Al1 Co1 Ga1 (Pmmm) by DFT (r2SCAN) => spin polarization of the current (negative for minority spin) 5 %, lowest intraband plasma frequency over all polarization directions 4.81 eV, maximum plasma frequency over all directions 6.40 eV, ρ × λ 10.3 10⁻¹⁶ Ω m², (ρλ)_min (best transport axis) 8.6 10⁻¹⁶ Ω m², (ρλ)_max (worst axis) 16.2 10⁻¹⁶ Ω m²
Mg2Ni4C (Fd-3m) by DFT (r2SCAN) => formation enthalpy 0.17 eV atom⁻¹
Mo16 Rh1 W15 (F-43m) by DFT (r2SCAN) => volumetric mass density 14.53 g/cc, ΔE vs. competing phases 38 meV atom⁻¹, cohesive energy 6.70 eV atom⁻¹, density of states at the Fermi energy 0.56 per eV per atom
B2 Ba1 Hf1 O6 (R-3) by DFT (r2SCAN) => atomic volume 13.0 Å^3/atom; vs measured: B2 Ba1 Hf1 O6 (R3c): volume 13.00 Å³/atom (295 K, diffraction)
Br4 Mg1 Rb2 (I4/mmm) by hybrid DFT (HSE06) => calculated band gap E_g 5.04 eV
In6 Mo1 O12 (R-3), Cr replacing In (Cr_{In}) by the study of a defect (r2SCAN, against HSE06's band edges) => E_form (mid-gap Fermi level, growth conditions favoring the defect) -0.06 eV
Pm3 Si5 (Fdd2) by a learned potential, on slabs that it relaxed and DFT didn't => area-weighted surface energy of the Wulff shape (MLIP-relaxed slabs, no DFT relaxation) 1.27 J/m2, relative area of the predominant {hkl} family on the equilibrium crystal shape (ECS), from MLIP-optimized slabs without DFT reoptimization 35 %, flatness of the equilibrium crystal shape from slabs relaxed with a machine-learning potential rather than DFT 1.13, equilibrium morphology elongation (slabs optimised with an ML potential, not with DFT) 1, sphericity of the equilibrium crystal shape from slabs relaxed with a machine-learning potential rather than DFT 0.96
Sn3O4 (tritin tetroxide) (P2_1/c), Tc replacing Sn (Tc_{Sn}) by r2SCAN+rVV10, against HSE06's band edges => E_C − E_D 2.20 eV, energy of the defect's acceptor level (E_VBM = 0) 2.42 eV, deepest defect level measured from the nearest band edge 0.29 eV
Al3 Sc2 (Fdd2) by DFT (r2SCAN) => B_0 83 GPa
Ag2 Hg1 Se4 Si1(110) surface (I-4) by DFT (r2SCAN) (remark: perhaps lowered by a distortion) => E_surf 0.28 J/m2
Al1 Ge1 Ta1 (P3_212) by DFT (r2SCAN) => formation enthalpy -0.26 eV atom⁻¹
B2 Ti2 W1(211) surface (P4/mbm) by DFT (r2SCAN) => work function φ 4.07 eV